hexagonal ZnSe | DFT (PBE) | mean atomic volume 24 Å³/atom; vs experimental value: volume 22.39 Å³/atom (diffraction)
PbTiCl6 (R3, #146), +1% biaxial strain in the (0001) plane | rev-vdW-DF2 | strain energy per atom 0.600 meV per atom | average in-plane stress (tensile positive) 0.364 GPa